antifluorite dilithium selenide / PW91 / volume 18.7 Å3/atom; vs observed: volume = 18.05 Å³/atom (diffraction)
Mo<sub>2</sub>RuCu (#99) / r2SCAN+D3(BJ) / volume 14.0 Å3/atom
Ga (Cmce), +1% uniaxial strain along [100] / revPBE+D3(BJ) / volume 19.4 Å3/atom; vs observed: unstrained Ga (Cmce): volume = 19.59 Å³/atom (diffraction)
zinc-blende BP (F-43m) / PET-OMAD-S+D3(BJ) (machine-learned potential) / volume 11.3 Å3/atom; vs observed: volume = 11.77 Å³/atom (diffraction)
shandite-type Ni<sub>3</sub>In<sub>2</sub>S<sub>2</sub> / DFT (PBEsol) / volume 15.6 Å3/atom
sellaite (magnesium difluoride), at 9 GPa / DFT-LDA / volume 9.9 Å3/atom; vs observed: MgF2 (P42/mnm) at ambient pressure: volume = 10.73 Å³/atom (diffraction)
A15 V3Si (Pm-3n) / DFT (PBEsol) / volume 12.6 Å3/atom; vs observed: volume = 13.30 Å³/atom (diffraction)
rock-salt AgCl (Fm-3m) / DFT (PBEsol) / volume 20.2 Å3/atom; vs observed: volume = 21.33 Å³/atom (diffraction)
InB<sub>2</sub>N<sub>2</sub>P (#156) / LAK / volume 11.4 Å3/atom
niobium iron antimonide (#216) / DFT-LDA / volume 16.7 Å3/atom
wurtzite ZnS (P63mc), +1% biaxial strain in the (0001) plane / DFT (PBEsol) / volume 19.5 Å3/atom; vs observed: unstrained ZnS (P63mc): volume = 19.81 Å³/atom (diffraction)
quartz (silicon(IV) oxide) (#152) / non-SCC DFTB (tight binding) / volume 12.3 Å3/atom; vs observed: volume = 12.56 Å³/atom (diffraction)
Ta<sub>3</sub>Mo (#123) / CHGNet 0.3.0 (machine-learned potential) / volume 17.6 Å3/atom
gallium(III) antimonide / PBE+D3(BJ) / volume 28.8 Å3/atom
PtCu (#141) / DFT (r2SCAN) / volume 13.6 Å3/atom
BaGeF6 (R-3m) / PET-OMAD-S (machine-learned potential) / volume 13.8 Å3/atom; vs observed: volume = 13.63 Å³/atom (diffraction)
TiVC (#160) / DFT (r2SCAN) / volume 12.0 Å3/atom
Pb<sub>2</sub>MgS<sub>2</sub>Se (#164) / rev-vdW-DF2 / volume 25.0 Å3/atom
alpha-MgH2 (P42/mnm) / PET-MAD-S 1.6 (machine-learned potential) / volume 10.0 Å3/atom; vs observed: volume = 10.27 Å³/atom (diffraction)
Ti<sub>2</sub>NbC<sub>2</sub>N (#107) / DFT (PBEsol) / volume 10.1 Å3/atom
antifluorite Na2S (Fm-3m), at 3 GPa / PBE+D3(BJ) / volume 20.5 Å3/atom; vs observed: Na2S (Fm-3m) at ambient pressure: volume = 23.39 Å³/atom (diffraction)
D022 titanium trialuminide, -0.8% uniaxial strain along [001] / DFT (r2SCAN) / volume 15.6 Å3/atom
rhombohedral elemental antimony (#166), at 2 GPa / PBE+D3(BJ) / volume 29.2 Å3/atom; vs observed: Sb (R-3m) at ambient pressure: volume = 30.20 Å³/atom (diffraction)
AlBP<sub>2</sub> (#115), at 20 GPa / PET-OMAD-S (machine-learned potential) / volume 13.6 Å3/atom
elemental silicon, at 2 GPa / spline MEAM (force field) / volume 19.6 Å3/atom; vs observed: Si (Fd-3m) at ambient pressure: volume = 20.02 Å³/atom (298 K, diffraction)
hafnon (hafnium(IV) silicate) / MACE-MPA-0 (machine-learned potential) / volume 11.0 Å3/atom; vs observed: volume = 10.73 Å³/atom (diffraction)
CoB (Pm-3m) / PET-OMat-S (machine-learned potential) / volume 7.6 Å3/atom; vs observed: CoB (Pnma): volume = 7.86 Å³/atom (diffraction)
platinum / MACE-MPA-0 (machine-learned potential) / volume 15.7 Å3/atom; vs observed: volume = 15.08 Å³/atom (diffraction)
NbTa3 (P4/mmm) / PET-MAD-S 1.6 (machine-learned potential) / volume 18.2 Å3/atom
CrB-type calcium monosilicide (#63), +0.8% biaxial strain in the (001) plane / DFT (PBEsol) / volume 23.3 Å3/atom; vs observed: unstrained CaSi (Cmcm): volume = 24.22 Å³/atom (diffraction)
L12 LuAl3 (Pm-3m) / SevenNet-0 (machine-learned potential) / volume 18.6 Å3/atom
γ-titanium monoaluminide, -0.8% uniaxial strain along [110] / DFT-LDA / volume 15.3 Å3/atom